Calculations on Zr5Ge3 (P63/mcm) (at 12 GPa) with GGA-PBEsol yield a volume of 17.9 Å³ per atom.

With non-SCC DFTB (tight binding), we obtain for keatite (SiO2) (P4_32_12) (under uniaxial strain of +1.5% in the [001] direction) a volume of 13.5 Å³ per atom. Experimentally, unstrained SiO2 (P43212) has a volume of 13.22 Å³/atom (293 K, diffraction).

With r2SCAN+rVV10, we obtain for Zr3TaSe8 (P2/m) a volume of 25.2 Å³ per atom.

With vdW-DF2, we obtain for RbNaIrF6 (P312) a volume of 19.1 Å³ per atom.

Calculations on ScOI (C2/m) (-3% (100) biaxial strain) with PET-MAD-S 1.6+D3(BJ) (machine-learned potential) yield a volume of 21.1 Å³ per atom.

Calculations on CdZn5S5Se (P3m1) with Stillinger-Weber (force field) yield a volume of 21.1 Å³ per atom.

Calculations on Se (R-3m) (at 2 GPa) with rev-vdW-DF2 yield a volume of 24.2 Å³ per atom. Experiment gives Se (P21/c) at ambient pressure a volume of 29.25 Å³/atom (150 K, diffraction).

Calculations on Ag3TeSe4 (Cmmm) (under uniaxial strain of -0.5% in the [001] direction) with PET-OMat-S (machine-learned potential) (remark: doubtful: the cells may differ in a second way, such as a distortion that only some of them made, so their differences needn't come from the stated change) yield a volume of 22.9 Å³ per atom.

Calculations on L12 UAl3 with SevenNet-0 (machine-learned potential) yield a volume of 19.3 Å³ per atom. As measured, it has a volume of 19.23 Å³/atom (diffraction).

With LDA, we obtain for AlPSe (P21/m) a volume of 23.7 Å³ per atom.

With PET-OMAD-S (machine-learned potential), we obtain for Ga4NP2As (P3m1) (P3m1 chemical order, 10% hetero-pairs) a volume of 18.4 Å³ per atom.

Calculations on Ca3Al3Sn2TaO14 (P321) with GGA-PBEsol yield a volume of 12.7 Å³ per atom.